Computed values

Task: estimate the GGA-PBEsol result for Na6BiSbO8 (P2, no. 3) (-1.5% biaxial strain in the (100) plane).
Answer: effective mass of electrons 0.42 m_0

Task: estimate the PBE+D3(BJ) result for cubic AlAs.
Answer: harmonic mean of the directional hole effective masses 0.241 m_0

Q: What does GGA-PBE give for cubic double perovskite Sr2AlSbO6 (+2.25% uniaxial strain along [110], other dimensions held)?
A: The frequency of the lowest Γ-point optical mode (negative values denote imaginary frequencies) is -100.5 cm^-1, the average high-frequency dielectric constant is 4.058 and the n∞ (orientational average) is 2.014.

Q: What does PBE+D3(BJ) give for Nb2MoReS8 (Pmm2) (+1.6% uniaxial strain along [100])?
A: The calculated band gap Eg is 0.0 eV.

Task: estimate the SevenNet-l3i5 (machine-learned potential) result for Na2ZnTaO4 (P-6m2, no. 187) (remark: without LO-TO splitting).
Answer: maximum zone-center phonon frequency (no LO-TO splitting) 806 cm^-1

Task: estimate the GGA-PBE result for a sheet of CrCoSeTe (remark: doubtful).
Answer: formation energy per atom -0.2 eV atom⁻¹

Q: What does GGA-PBE give for a sheet of SiPS3?
A: The conduction band minimum below the vacuum level is 4.0 eV.

Q: What does GGA-PBEsol give for Sr2H2ClBr (P4mm, no. 99) (-1.6% uniaxial strain along [100])?
A: The unit-cell parameter c is 7.144 angstrom, the crystallographic density Dx is 4.081 g cm⁻³, the nearest-neighbor distance averaged over all atoms is 2.665 angstrom, the minimum distance from H to its nearest neighbors is 2.438 angstrom and the longest H bond length in the first coordination shell is 2.493 angstrom.

Task: estimate the SevenNet-l3i5 (machine-learned potential) result for Al2SnO5 (Pnma, no. 62) (remark: without LO-TO splitting).
Answer: maximum zone-center phonon frequency (no LO-TO splitting) 951 cm^-1

Q: What does r2SCAN+rVV10 give for EuSnN2 (P3m1, no. 156) (remark: doubtful)?
A: The DOS near EF (about ±0.2 eV) is 0.658 states/eV per atom and the spin polarisation near the Fermi level is 83.90 %.

Task: estimate the GGA-PBEsol result for ordered In0.5Al0.5N (P3m1, no. 156).
Answer: harmonic mean of the directional hole effective masses 0.467 m_0

Q: What does HSE06 give for MnO2 (Pnnm, no. 58)?
A: The maximum atom-resolved spin moment is 2.835 Bohr magnetons.
Experimentally, MnO2 (P42/mnm) has an ordered moment of 2.34 μB (for Mn).

Task: estimate the LAK result for ordered Ga0.2Al0.8P (I-4m2, no. 119) (+0.5% biaxial strain in the (001) plane).
Answer: calculated band gap Eg 2.3 eV

Task: estimate the HSE06 result for LiCu2F5 (Cmcm, no. 63) (+2.4% uniaxial strain along [001]).
Answer: maximum atom-resolved spin moment 0.837 Bohr magnetons

Task: estimate the GFN1-xTB (tight binding) result for In2Ga3AsN4 (P1, no. 1) (+0.8% uniaxial strain along [001]).
Answer: volume per atom 16 Å³ per atom

Q: What does rev-vdW-DF2 give for In3AlB2N6 (Amm2, no. 38)?
A: The volume per atom is 14 Å³ per atom.

Task: estimate the CHGNet 0.3.0 (machine-learned potential) result for NiCu3 (R-3m, no. 166) (+1% biaxial strain in the (0001) plane).
Answer: E_strain 1.925 meV/atom and ⟨σ∥⟩ (tension positive) 2.580 GPa

Q: What does rev-vdW-DF2 give for Pb3SnO4 (I4mm, no. 107)?
A: The energy per atom referenced to the P4mm atomic arrangement is -12.76 meV/atom.

Task: estimate the GLLB-SC result for CuGaSSe (Cc, no. 9).
Answer: calculated band gap Eg 1.6 eV
In the lab, CuGaSSe (I-42d) shows an optical gap of 1.92 eV (absorption).

Q: What does r²SCAN give for a 2D slab of GaSe (+1.5% uniaxial strain along a shortest lattice vector, other dimensions held)?
A: The calculated band gap Eg is 2.3 eV.

Task: estimate the GGA-PBE result for Sn5SSe5Te4 (P3m1, no. 156) (remark: doubtful: the average over energy may be far from the value at the Fermi level itself, and can even change the other way).
Answer: DOS near EF (about ±0.4 eV) 0.371 states/eV per atom

Task: estimate the GGA-PBEsol result for CoNi3O4 (P2/m, no. 10) (-1.5% uniaxial strain along [100]).
Answer: a 5.003 angstrom, unit-cell parameter b 2.888 angstrom, unit-cell parameter c 5.137 angstrom, crystallographic density Dx 7.076 g cm⁻³, nearest-neighbor distance averaged over all atoms 2.060 angstrom and minimum distance from O to its nearest neighbors 2.056 angstrom

Task: estimate the MACE-MPA-0 (machine-learned potential) result for BaCaHfZrO6 (Pmmm).
Answer: formation energy per atom -3.4 eV atom⁻¹

Q: What does PBE+U give for EuMnGaAl2 (Pnma, no. 62)?
A: The formation energy per atom is -0.2 eV atom⁻¹.